DFT results

In2SnO5 in Cc was studied in r2SCAN+rVV10, where its volume equals 12.6 Å³/atom.

Lu3O4 in P-1 was studied in r2SCAN, where its volume equals 14.8 Å³/atom.

Within HSE06+D3, cubic As4O6 is found to have a volume of 16.2 Å³/atom. Measurements on it find a volume of 16.98 Å³/atom (diffraction).

Within r2SCAN+rVV10, Bi4TeS5 in Pmn2_1 is found to have a volume of 26.7 Å³/atom.

Er2LuC2 in Fddd was studied in r2SCAN, where its volume equals 19.1 Å³/atom.

Within r2SCAN, NaCaGd2Y3O5Br2Cl4 in Cm is found to have a volume of 23.9 Å³/atom.

VWO4 in Cmmm was studied in r2SCAN+U, where its volume equals 10.9 Å³/atom.

Ti5W3In2 in Pmmm was studied in r2SCAN, where its volume equals 17.1 Å³/atom.